{"compound": "lead sulfide", "space_group": "No. 186", "system": "-2% biaxial strain parallel to (0001)", "experiment": "unstrained PbS (galena, Fm-3m): density = 7.597 g/cm³ (298 K)", "method": "r²SCAN+rVV10", "a [angstrom]": 3.899, "lattice parameter c [angstrom]": 17.77, "calculated density [g/cm3]": 6.792, "mean nearest-neighbour distance [angstrom]": 2.667, "shortest Pb nearest-neighbour distance [angstrom]": 2.667, "longest Pb bond length in the first coordination shell [angstrom]": 2.667}
{"compound": "Na9PTe3", "space_group": "No. 221", "method": "r²SCAN", "formation enthalpy [eV/atom]": -0.9}
{"compound": "CoCuAuAgSn4", "space_group": "No. 8", "method": "PET-OMat-S (machine-learned potential)", "lowest zone-center optical phonon frequency (negative if imaginary) [1/cm]": 52.12}
{"compound": "Sn3Ge5Se8", "space_group": "Cm", "method": "PET-MAD-S 1.6 (machine-learned potential)", "remark": "doubtful: it relaxed to a cell whose proportions differ from the given one's by over 8%", "bulk modulus K [GPa]": 31}
{"compound": "MoCr5AlGa", "space_group": "Pmm2", "method": "GAM", "DOS within ~0.2 eV of E_F [states/eV per atom]": 0.687}
{"compound": "Ti5Pd", "space_group": "No. 123", "system": "-0.8% strain applied along the [001] axis", "method": "r²SCAN", "mean strain normal to the load axis [%]": 0.332}
{"compound": "UMn2Sn2", "space_group": "No. 139", "method": "PBEsol", "remark": "not the ground state", "calculated energy band gap [eV]": 0.0}
{"compound": "Y3GaO", "space_group": "No. 221", "method": "LDA", "average volume per atom [A^3/atom]": 20}
{"compound": "sodium bifluoride", "space_group": "No. 166", "method": "LDA", "calculated E_g (direct) [eV]": 7.121}
{"compound": "Ag2SnSiTe4", "space_group": "No. 1", "system": "+3% strain applied along the [010] axis", "method": "PBEsol", "average volume per atom [A^3/atom]": 30}
{"compound": "CaTaN2", "space_group": "No. 141", "method": "PET-OMAD-S (machine-learned potential)", "stiffness matrix element C44 [GPa]": 74.20, "Hill-averaged Poisson ratio": 0.256, "longitudinal sound velocity v_l (polycrystalline) [km/s]": 6.472, "transverse sound velocity v_t of the polycrystalline aggregate [km/s]": 3.706, "Debye temperature from elastic constants [K]": 540.8}
{"compound": "MgZnO2", "space_group": "No. 8", "system": "-1.6% biaxial strain parallel to (001)", "experiment": "MgZnO2 (alloy, P63mc): band gap = 4.5 eV (film)", "method": "HSE06@PBE", "calculated E_g (direct) [eV]": 3.670}
{"compound": "MgSc2SnO6", "space_group": "No. 187", "method": "SevenNet-0 (machine-learned potential)", "formation enthalpy [eV/atom]": -2.7}
{"compound": "V4CuNi3", "space_group": "Fmm2", "system": "+0.75% biaxial strain in the (001) plane", "method": "PET-OMAD-S (machine-learned potential)", "average volume per atom [A^3/atom]": 12}
{"compound": "Cd4MgHgSe4Te2", "space_group": "No. 25", "method": "HSE06", "a [angstrom]": 4.437, "lattice constant b [angstrom]": 4.443, "lattice parameter c [angstrom]": 18.68, "calculated density [g/cm3]": 5.616, "mean nearest-neighbour distance [angstrom]": 2.684, "shortest Cd nearest-neighbour distance [angstrom]": 2.672}
{"compound": "nickel tantalate", "space_group": "No. 65", "method": "LDA+U", "remark": "not the ground state; doubtful: it includes the strain energy of another functional's geometry", "configurational energy (P42/mnm ordering taken as zero) [meV/atom]": 51.25}
{"compound": "LiMgPt3Si", "space_group": "No. 160", "method": "v2-sregTM", "DOS within ~0.2 eV of E_F [states/eV per atom]": 0.318}
{"compound": "CdNbF6", "space_group": "No. 225", "system": "fixed PbNbF6 cell", "method": "LDA", "stiffness matrix element C11 [GPa]": -4.98, "stiffness matrix element C12 [GPa]": -53.99, "stiffness matrix element C44 [GPa]": -2.66}
{"compound": "C15H10O2", "space_group": "No. 2", "system": "at 2 GPa", "method": "LDA", "calculated energy band gap [eV]": 1.3}
{"compound": "CsKReBr6", "space_group": "No. 216", "method": "r²SCAN", "remark": "not the ground state", "calculated energy band gap [eV]": 1.7}
{"compound": "CoPt2Zn", "space_group": "No. 99", "method": "PBEsol", "remark": "without LO-TO splitting", "highest optical phonon frequency at Γ [1/cm]": 254}
{"compound": "Au5SbS4", "space_group": "No. 2", "method": "r²SCAN", "calculated density [g/cm3]": 9.220, "mean nearest-neighbour distance [angstrom]": 2.359, "a [angstrom]": 4.143, "lattice constant b [angstrom]": 7.270, "lattice parameter c [angstrom]": 7.724, "average distance from the Sb site to its 6 nearest neighbors [angstrom]": 2.792}
{"compound": "Pd2AuSn", "space_group": "P4/mmm", "method": "optB88-vdW", "remark": "without LO-TO splitting", "highest optical phonon frequency at Γ [1/cm]": 161}
{"compound": "layered perovskite K2SrTa2O7", "system": "-1% strain applied along the [110] axis", "method": "PBEsol", "directional harmonic mean hole mass ⟨1/m_h*⟩⁻¹ [m_e]": 1.865, "strain energy per atom [meV/atom]": 0.929, "longitudinal stress in uniaxial tension (+) or compression (−) [GPa]": -2.086}
{"compound": "Ag2CdSnSe2Te2", "space_group": "No. 42", "method": "HSE06", "calculated energy band gap [eV]": 0.4}
{"compound": "CuInSn2O6", "space_group": "R3", "method": "r²SCAN", "a [angstrom]": 5.405, "lattice parameter c [angstrom]": 14.73, "calculated density [g/cm3]": 6.839, "mean nearest-neighbour distance [angstrom]": 2.047, "shortest Sn nearest-neighbour distance [angstrom]": 2.034, "longest Sn bond length in the first coordination shell [angstrom]": 2.135}
{"compound": "BaCaHgP2", "space_group": "No. 36", "method": "r²SCAN", "calculated energy band gap [eV]": 0.8}
{"compound": "NaCl-type chromium monocarbide", "system": "-3% biaxial strain parallel to (001)", "method": "WC", "DOS within ~0.2 eV of E_F [states/eV per atom]": 0.980, "average band velocity magnitude at E_F [10⁵ m/s]": 3.295, "largest local spin magnetic moment μ_spin [μB]": 0.000}
{"compound": "HfTa2VC3", "space_group": "No. 160", "method": "PET-OMat-S (machine-learned potential)", "average volume per atom [A^3/atom]": 12}
{"compound": "Ba2SrFe3O9", "space_group": "P-3m1", "method": "r²SCAN", "average volume per atom [A^3/atom]": 12}
{"compound": "NaCd2InS4", "space_group": "No. 42", "method": "r²SCAN", "photon energy at which the absorption coefficient reaches 10 μm⁻¹ [eV]": 3.195, "reflectivity at 589 nm [%]": 18.89, "index of refraction n for 589 nm light": 2.536, "extinction coefficient k at 589 nm": 0.059, "index of refraction n for 193 nm light": 2.062, "extinction coefficient k at 193 nm": 1.351}
{"compound": "NaLiMoO4", "space_group": "No. 82", "method": "HSE06", "calculated density [g/cm3]": 2.771, "mean nearest-neighbour distance [angstrom]": 1.878, "a [angstrom]": 5.240, "lattice parameter c [angstrom]": 8.288, "average distance from the Mo site to its 4 nearest neighbors [angstrom]": 1.758}